{"compound": "Fe2TiAl", "space_group": "Fm-3m", "method": "r2SCAN meta-GGA", "atomic volume [Å³ per atom]": 12.1}
{"compound": "ZrBaTe3", "space_group": "Cmcm", "method": "r²SCAN+rVV10", "ΔHf [eV per atom]": -1.46}
{"compound": "Mn3Ca2Sr2O9", "space_group": "Imm2", "method": "PBE+U", "ΔHf [eV per atom]": -2.53}
{"compound": "CoCaCs2O4", "space_group": "P21/m", "method": "r²SCAN+U", "max. atomic moment [μ_B]": 2.95, "μ_0M_s [T]": 0.00, "energy gain of the FM state over the most stable alternative spin configuration [meV per magnetic atom]": -8}
{"compound": "CsMnNbO4", "space_group": "I-4", "method": "r²SCAN+U", "atomic volume [Å³ per atom]": 23.3}
{"compound": "GaCsTe2", "space_group": "Immm", "method": "r2SCAN meta-GGA", "D_calc [g cm⁻³]": 4.37, "E_compound − E_competing phases [meV per atom]": 44, "cohesive energy of the solid [eV per atom]": 2.88}
{"compound": "MoO3", "space_group": "Pm", "method": "G0W0 with the Bethe-Salpeter equation (from r²SCAN)", "lowest direct exciton energy (G0W0+BSE) [eV]": 2.52, "computed electron–hole binding energy counted in the optical gap E_opt [eV]": 0.28}
{"compound": "VCl2", "space_group": "Fd-3m", "method": "r²SCAN+U", "atomic volume [Å³ per atom]": 22.5}
{"compound": "C2NS2Cl3", "space_group": "P-1", "method": "r²SCAN+D4", "atomic volume [Å³ per atom]": 20.6, "measured": "C2NS2Cl3 (P212121): volume = 20.88 Å³/atom (173 K, diffraction)"}
{"compound": "AlKCs2As2", "space_group": "Immm", "method": "r²SCAN+rVV10", "ΔHf [eV per atom]": -0.61}
{"compound": "spinel Cr2CdO4", "method": "HSE06 hybrid DFT", "redshift of the HSE06 gap Eg upon FM alignment of the moments [eV]": 0.15, "HSE06 band gap in the ferromagnetic state [eV]": 3.81}
{"compound": "Al2GaScO6", "space_group": "R3", "method": "r2SCAN meta-GGA", "D_calc [g cm⁻³]": 4.65, "E_compound − E_competing phases [meV per atom]": 52, "cohesive energy of the solid [eV per atom]": 6.20}
{"compound": "KInO2", "space_group": "R-3m", "method": "r2SCAN meta-GGA", "total magnetic moment per atom [μB/atom]": 0.00}
{"compound": "NaN5", "space_group": "Cm", "method": "HSE06 hybrid DFT", "ΔHf [eV per atom]": 0.12}
{"compound": "MnZnK2F6", "space_group": "Fm-3m", "method": "r2SCAN meta-GGA", "compression modulus [GPa]": 78}
{"compound": "Co2CaCsO6", "space_group": "Fm-3m", "method": "r2SCAN meta-GGA", "total magnetic moment per atom [μB/atom]": 0.70}
{"compound": "PdUAs", "space_group": "P63/mmc", "method": "r2SCAN meta-GGA", "ΔHf [eV per atom]": -0.90}
{"compound": "InMgSc", "space_group": "P3m1", "system": "nonmagnetic calculation", "method": "r2SCAN meta-GGA", "compression modulus [GPa]": 60}
{"compound": "CrMnBr4", "space_group": "Fdd2", "method": "r²SCAN+U+rVV10", "max. atomic moment [μ_B]": 4.54, "μ_0M_s [T]": 0.29, "energy gain of the FM state over the most stable alternative spin configuration [meV per magnetic atom]": -8.6}
{"compound": "Ni5Y12Si2", "space_group": "Imm2", "method": "r2SCAN meta-GGA", "D_calc [g cm⁻³]": 5.14, "E_compound − E_competing phases [meV per atom]": 53, "cohesive energy of the solid [eV per atom]": 4.69, "N(EF) [per eV per atom]": 0.68}
{"compound": "NbZrSc", "space_group": "I4mm", "method": "DFT (PBEsol)", "atomic volume [Å³ per atom]": 20.6}
{"compound": "Ba2ScO3F", "space_group": "I4mm", "method": "HSE06 hybrid DFT", "computed direct band gap [eV]": 5.25}
{"compound": "TaCsSe3", "space_group": "P63mc", "method": "DFT (PBE)", "total magnetic moment per atom [μB/atom]": 0.00}
{"compound": "Mn5Si2P", "space_group": "I4/mcm", "method": "r2SCAN meta-GGA", "total magnetic moment per atom [μB/atom]": 0.00}